Sr2ScTaO6 (space group I4/m) by HSE06 => calculated band gap Eg 5.05 eV
ScIn2N3 (space group P-3m1), (0001) plane strained biaxially by -2.25%, remaining dimensions unchanged by r2SCAN => calculated band gap Eg 1.83 eV
CsNaPdH2 (space group I4mm) by HISS => calculated band gap Eg 1.01 eV
B2 NiMn (space group Pm-3m), uniaxial strain ε = -1.6% along [110] by PBEsol+DMFT => calculated band gap Eg 0.00 eV [experiment: unstrained NiMn (L1_0, P4/mmm): band gap = 0 eV (a metal, no gap)]
C54 TiSi2, (100) plane strained biaxially by +1.6%, remaining dimensions unchanged by HSE06 => calculated band gap Eg 0.00 eV [experiment: unstrained TiSi2 (Fddd): band gap = 0 eV (a metal, no gap)]
ordered Cs0.5Na0.5LiSe (space group P4mm) by M06-SX => calculated band gap Eg 2.75 eV
CaSiPAs (space group I212121) by HSE06 => calculated band gap Eg 1.82 eV
Ge2MgSe2Te (space group Immm) by evGW0@r2SCAN => calculated band gap Eg 0.35 eV
Sr2RuAlO6 (space group Fm-3m) by HSE12s (remark: not the ground state) => calculated band gap Eg 2.37 eV
In2TeS4 (space group I4/m) by r2SCAN => calculated band gap Eg 1.86 eV
Ba2MgCaSe4 (space group P2/m) by HSE06 => calculated band gap Eg 2.66 eV
SnSbTe3 (space group P21/m) by HSE12+SOC => calculated band gap Eg 0.00 eV
Al4N3P (space group P-43m), +2.25% isotropic strain within the (001) plane by N12-SX => calculated band gap Eg 0.43 eV
Mg2PN3 (space group Cmc21), uniaxial strain ε = -0.5% along [001] by PBEsol => calculated band gap Eg 3.60 eV [experiment: unstrained Mg2PN3 (Cmc21): band gap = 5.0 eV (powder, diffuse reflectance)]
Al6As5Sb (space group P-4m2), at 3 GPa by TM => calculated band gap Eg 0.99 eV
BaMgS2O8 (space group R-3), -1.2% isotropic strain within the (10-10) plane by LDA => calculated band gap Eg 6.10 eV
NaLi3TiS4 (space group P-43m) by PBEsol+SOC => calculated band gap Eg 2.61 eV
CaMg2Al2N4 (space group Cm) by HSEsol => calculated band gap Eg 3.36 eV
FeP2 (space group I4/mcm) by HSE06 => calculated band gap Eg 0.00 eV [experiment: FeP2 (C18, Pnnm): band gap = 0.4 eV]
Mn3ZnC (space group Pm-3m) by mBEEF => calculated band gap Eg 0.00 eV
BaPt2Al2 (space group I4/mmm) by HSE06 => calculated band gap Eg 0.00 eV
PdCo3Si4 (space group R3) by r2SCAN => calculated band gap Eg 0.00 eV
MgPb2Sn2Te5 (space group Imm2) by PBEsol => calculated band gap Eg 0.19 eV
RbMgAgTe2 (space group I-4m2) by DD-RSH-CAM => calculated band gap Eg 2.85 eV